USb2 (P4/nmm): theory against experiment

Lattice constant c. Measurements give 8.741 Å (X-ray powder diffraction) and 8.759 Å (Cu2Sb type). Calculations give 8.509 Å with DFT (PBEsol).

Formation energy. Measurements give -173.6 kJ/mol, or -0.5997 eV/atom (formation enthalpy, 298.15 K, direct reaction calorimetry). Calculations give -0.764 eV/atom with HSE06 hybrid DFT, -0.254 eV/atom with MACE-MPA-0 (machine-learned potential), -0.264 eV/atom with PET-OMat-S (machine-learned potential), -0.2 eV/atom with DFT (PBEsol), -0.524 eV/atom with r²SCAN+rVV10 and -0.515 eV/atom with r2SCAN meta-GGA.

Lattice constant a. Experiment gives 4.272 Å (X-ray powder diffraction). Calculations give 4.254 Å with DFT (PBEsol).

Band gap. Measurements give 0 eV (a metal, no gap). Calculations give 0.00 eV with DFT (PBEsol), 0.00 eV with AM05, 0.00 eV with vdW-DF-cx+SOC, 0.00 eV with r²SCAN+rVV10, 0.00 eV with WC, 0.00 eV with PBEsol+SOC, 0.00 eV with DFT-LDA, 0.00 eV with rMS-RPBEl, 0.00 eV with PBEsol+U, 0.00 eV with HSEsol, 0.00 eV with MS1, 0.00 eV with HSE06 hybrid DFT, 0.00 eV with rVV10 and 0.00 eV with r2SCAN meta-GGA.

Density. Experiment gives 10.04 g/cm³ (tetragonal). Calculations give 10.39 g/cm³ with DFT (PBEsol), 9.71 g/cm³ with r²SCAN+rVV10 and 9.53 g/cm³ with r2SCAN meta-GGA.

Volume. In the lab it is 26.59 Å³/atom (diffraction). Calculations give 27.45 Å³/atom with r²SCAN+rVV10, 25.14 Å³/atom with DFT-LDA, 25.66 Å³/atom with DFT (PBEsol), 27.02 Å³/atom with PET-OMat-S (machine-learned potential), 26.76 Å³/atom with HSEsol, 27.52 Å³/atom with HSE06 hybrid DFT, 26.84 Å³/atom with MACE-MPA-0 (machine-learned potential), 26.91 Å³/atom with SevenNet-0 (machine-learned potential) and 27.96 Å³/atom with r2SCAN meta-GGA.